First-principles data

crystal, space group, system, functional, result, measured
WMoSe4, Pmmn, "sheet, 2 layers", HSE06 hybrid DFT, calculated band gap 1.7 eV, "Mo0.5W0.5Se2 (monolayer, P63/mmc): optical gap 1.57 eV (monolayer, 300 K, photoluminescence)"
ReAg2Cl6, R-3, "neutral Ag vacancy, 36-atom cell", r2SCAN+rVV10, calculated widest gap near the Fermi level 1.169 eV; calculated gap between filled and empty levels 0.000 eV, -
ordered GaTa0.75Nb0.25O4, I-42m, -, MACE-MPA-0 (machine-learned potential), energy of formation -2.5 eV/atom, -
MnCl2, Ccce, "Cu dopant on a Mn site (Cu_Mn), 1 in 8", PBE+D3(BJ), net spin moment of the cell 4 μB; largest spin moment on one atom 4.245 μB, -